First-principles data

compound  symmetry  system  functional  remark  calculated VBM–CBM gap [eV]  experiment
monoclinic MgZnGe₂O₄  Pm  constrained to the MgCdGe₂O₄ lattice  DFT-PBE  -  2.31  -
germanium telluride  -  2D sheet  HSE06@PBE  -  0.87  -
rhombohedral ordered Si₀.₅Ge₀.₂₅Sn₀.₂₅  R3m  under uniaxial strain of -0.5% in the [0001] direction  DFT-PBEsol  -  0.00  -
GeBi₂STe₃  -  2D sheet, uniaxial strain of +3% in the sheet plane, transverse to the shortest primitive vector  DFT-HSE06  doubtful: the k-points may have missed a band edge, or a crossing of bands  0.41  -
tetragonal MgLaLuO₄  I4mm  -  DFT-HSE06  -  4.36  -
monoclinic Bi₄NO₄Br  C2/m  constrained to the Bi₄NO₄I lattice  DFT (LDA)  -  0.37  -
trigonal ordered CdS₀.₅Te₀.₅  P3m1  -  PBE+D4  doubtful: so small a gap may close between the k-points  0.07  -
orthorhombic TiGe₂O₆  C222  -  DFT (LDA)  -  4.00  -
orthorhombic ordered W₀.₇₅Mo₀.₂₅O₃  Pmm2  -  DFT (LDA)  doubtful: the gap is so narrow that the bands may be crossed or inverted  0.14  -
MoTiTe4  P4/mmm  +1.5% biaxial strain in the (001) plane  DFT-HSE06  -  0.00  -
Ga2AlAs3  P-4m2  +4.5% biaxial strain in the (110) plane, other dimensions held  r²SCAN0  -  1.74  -
Cd2HgZnS4  P3m1  -3% uniaxial strain along [11-20]  DFT-PBEsol  -  0.48  -
tetragonal ordered Mg₀.₅Zn₀.₅O  P4̄m2  ε_biax = +1.5% in the (001) plane, all other strains zero  GW (G0W0 from PBE)  -  3.44  Mg0.5Zn0.5O (alloy, P63mc): band gap 4.5 eV (film)
orthorhombic ZrTiGe₂Si₂  F222  ε_biax = +1.5% in the (001) plane, all other strains zero  DFT-PBE  -  0.00  -
hexagonal indium nitride  -  -  PBE0  -  1.06  band gap 0.7 eV (approximate)
β-silicon nitride  P6₃/m  +6.75% shear, axes [0001] and [112̄0]  PBEsol+D3  -  4.12  unstrained Si3N4 (amorphous): band gap 5.0 eV (stoichiometric)
cubic CuPdNiGa  F4̄3m  -  DFT-PBE  -  0.00  -
orthorhombic titanium monosilicide  Cmmm  ε_biax = +2% in the (100) plane  DFT-r2SCAN  -  0.00  unstrained TiSi (Pnma): band gap 0 eV (metallic, no gap)
zinc blende gallium arsenide  F4̄3m  under uniaxial strain of -1% in the [111] direction  vdW-DF-cx  -  0.23  unstrained GaAs (cubic, F-43m): band gap 1.42 eV (direct)
CuPt-type GaAs₀.₅Sb₀.₅  -  under uniaxial strain of -1.5% in the [0001] direction  DFT-r2SCAN  -  0.00  unstrained GaAs0.5Sb0.5 (alloy, F-43m): band gap 0.81 eV
rhombohedral Li₂Mg₄PtNi  R3̄m  -  DFT-PBE  -  0.00  -
orthorhombic Hf₂ZrSiSe₈  Amm2  -  B3LYP  -  0.89  -
orthorhombic ordered Sn₀.₂₅Ge₀.₇₅O₂  Cmmm  under uniaxial strain of -4.5% in the [001] direction  PBE0@PBE  -  3.80  -
orthorhombic ordered Hf₀.₂₅Ti₀.₇₅O₂  C222  ε_biax = -3% in the (001) plane, all other strains zero  DFT-PBE  -  2.33  -